Formula & Symmetry & System & experiment & Functional & Remark & Result \\
\hline
La2ZnO4 & Pnma, No. 62 & - & - & HSE06 & - & calculated minimum direct band gap 4.40 eV; calculated E_gap with SO coupling 4.36 eV; volumetric mass density 5.60 g/cm3; signed distance to the hull of all other phases (positive above) 36 meV per atom \\
(105) Ni2Cu3Zn4Ga surface & P4/mmm, No. 123 & no spin & - & r2SCAN & - & specific surface energy 1.40 J/m^2 \\
B3 aluminum phosphide & - & - & density 2.4 g/cm³ (cubic, 300 K), cohesive energy 198 kcal/mol (zincblende) & r2SCAN & - & volumetric mass density 2.34 g/cm3; signed distance to the hull of all other phases (positive above) -587 meV per atom; cohesive energy per atom 4.23 eV atom⁻¹ \\
GeNb2O5S & Cc, No. 9 & - & - & r2SCANh & - & static dielectric constant ε0 30.7 \\
orthorhombic indium monosulfide & - & - & smallest direct gap 2.58 eV (orthorhombic, single crystal, 10 K, optical absorption), band gap 2.07 eV (β, orthorhombic, indirect) & HSE06 & - & calculated minimum direct band gap 2.42 eV; calculated E_gap with SO coupling 1.81 eV \\
Li2CuVS4 & P-42m & (100) surface & - & r2SCAN & may be polar & specific surface energy 0.50 J/m^2 \\
Rb2PbCdBr4Cl2 & P21/c & - & - & HSE06 & - & calculated Eg 3.39 eV \\
Li2Ag & P6/mmm, No. 191 & - & - & PBEsol & - & volumetric mass density 4.31 g/cm3; signed distance to the hull of all other phases (positive above) 7 meV per atom; N(EF) 0.36 per eV per atom \\